As measured, Cu2GeS4Zn (orthorhombic, Pmn21) has a band gap of 2.04 eV. According to DFT-HSE06, orthorhombic Cu2GeS4Zn [Ama2, orthorhombic] has a theoretical E_gap of 1.68 eV.
At the r2SCAN+rVV10 level, hexagonal CoGa3Ge2Sc3 [P-62m, hexagonal] shows a theoretical E_gap of 0.00 eV.
According to DFT-r2SCAN, rhombohedral Fe2Se3 [R-3, rhombohedral] (remark: doubtful) has a theoretical E_gap of 0.00 eV.
At the WC level, RhAgCuAl5 [P3m1] shows a theoretical E_gap of 0.00 eV.
At the GW (G0W0@PBE) level, NaS2TaO7 [Cmcm] shows a theoretical E_gap of 4.76 eV.
At the DFT-HSE06 level, monoclinic Ge2Se3Sn4Te3 [P2/m, monoclinic] (at 4 gigapascals) shows a theoretical E_gap of 0.00 eV.
At the PBEsol+D3 level, tetragonal AsGa5P2Sb2 [I-4m2, tetragonal] shows a theoretical E_gap of 0.39 eV.
At the DFT-HSE06 level, trigonal CdSeTe2Zn2 [P3m1, trigonal] (ε_[11-20] = +1.5%, uniaxial) shows a theoretical E_gap of 0.99 eV.
Measurements on AgGa0.5In0.5Se2 (alloy, I-42d) find a band gap of 1.4 eV (optical transmission edge). According to HSEsol, trigonal Ag2GaInSe4 [P-3m1, trigonal] has a theoretical E_gap of 0.65 eV.
At the DFT-HSE06 level, orthorhombic Co2Si2Y [Fmmm, orthorhombic] (constrained to the UCo2Si2 lattice) shows a theoretical E_gap of 0.00 eV.
According to DFT-HSE06, orthorhombic Bi2LiNaTe4 [Imma, orthorhombic] (Imma ordering, 46% unlike pairs) has a theoretical E_gap of 1.74 eV.
According to HSE06@PBE, orthorhombic Ba2CdS3 [Pnma, orthorhombic] has a theoretical E_gap of 3.09 eV.
According to DFT-PBEsol, orthorhombic Co3InMn2 [Cmmm, orthorhombic] (constrained to the Mn2Co3Al lattice) has a theoretical E_gap of 0.00 eV.
At the DFT-PBEsol level, trigonal CuNi2 [P-3m1, trigonal] shows a theoretical E_gap of 0.00 eV.
According to evGW0@PBEsol, monoclinic Hg3Mg2O6Zn [C2/m, monoclinic] has a theoretical E_gap of 2.95 eV.
According to PBE0-1/3, orthorhombic BrErS [Pmmn, orthorhombic] has a theoretical E_gap of 5.03 eV.